Calculated properties

| compound | space group | case | measured | functional | remark | volume per atom [Å³/atom] |
|---|---|---|---|---|---|---|
| rhombohedral NiFeC2O6 | R-3 | - | - | PBE | not the ground state | 9.6 |
| tetragonal Al2Ir | P4/mmm | - | - | PBEsol | - | 16.9 |
| Al | I41/amd | - | Al (Fm-3m): volume 16.41 Å³/atom (diffraction) | LDA | - | 18.5 |
| rutile TaO2 | P4_2/mnm | - | TaO2 (I41/a): volume 11.31 Å³/atom (diffraction) | PET-MAD-S 1.6 (machine-learned potential) | - | 11.7 |
| tetragonal TaZrGe2 | P4/mmm | - | - | MACE-MPA-0 (machine-learned potential) | - | 18.9 |
| GeSi13 | R3 | - | - | GFN1-xTB (tight binding) | - | 22.2 |
| BaAl2ZrO6 | P4/mmm | at 10 GPa | - | PBEsol | - | 10.0 |
| hexagonal Ru6ZrSrSi4 | P6/mmm | at 8 GPa | - | PBEsol | - | 15.1 |